Computed values

BeTe in F-43m; B3LYP; computed band gap 3.33 eV; vs experiment: band gap = 2.8 eV (indirect)
orthorhombic GdScO3 (gadolinium scandate) in Pnma, +3% axial strain in the [100] direction; rigid-ion Morse (force field) (remark: without LO-TO splitting); highest zone-center phonon 711 cm⁻¹; vs experiment: unstrained GdScO3 (Pnma): highest zone-centre phonon = 669 cm⁻¹ (single crystal, polarized Raman scattering at room temperature)